DFT-PBEsol run on SiGe (Cm) finished: volume = 21.3 Å^3/atom
DFT (LDA) run on Cd6S3Se2Te (P31m), ε_[1-100] = -3%, uniaxial finished: volume = 26.6 Å^3/atom
PET-OMAD-S (machine-learned potential) run on Zn2AgBiO4 (Pmc2_1), biaxial ε_∥ = +3%, (001) plane finished: volume = 14.0 Å^3/atom
MACE-MPA-0 (machine-learned potential) run on Al2GeSiO7 (Cm) finished: volume = 10.8 Å^3/atom
r2SCAN+D3(BJ) run on H12CuSnN2O6 (P-1), biaxial ε_∥ = +3%, (100) plane finished: volume = 7.8 Å^3/atom; vs experimental value: unstrained H12CuSnN2O6 (P-1): volume 7.88 Å³/atom (diffraction)
DFT-PBE run on Al5NP4 (Imm2), ε_[010] = +0.8%, uniaxial finished: volume = 18.4 Å^3/atom
PBE+D3(BJ) run on wurtzite indium antimonide (P6_3mc) finished: volume = 35.0 Å^3/atom; vs experimental value: InSb (F-43m): volume 33.98 Å³/atom (diffraction)
RPBE run on Mg4SeTe3 (P3m1) finished: volume = 34.2 Å^3/atom
DFT-PBEsol run on In3P2As (Cm), Cm ordering, 50% unlike pairs finished: volume = 26.2 Å^3/atom
PBE+D3(BJ) run on CdSe (Fm-3m), started as rocksalt finished: volume = 22.7 Å^3/atom; vs experimental value: CdSe (P63mc): volume 28.05 Å³/atom (diffraction)
SevenNet-0 (machine-learned potential) run on Li8VO6 (R-3), biaxial ε_∥ = +1%, (0001) plane finished: volume = 8.6 Å^3/atom
DFT-PBE run on Mg2Pb (Fm-3m), +2% uniaxial strain along [110] finished: volume = 27.9 Å^3/atom; vs experimental value: unstrained Mg2Pb (Fm-3m): volume 26.38 Å³/atom (293 K, diffraction)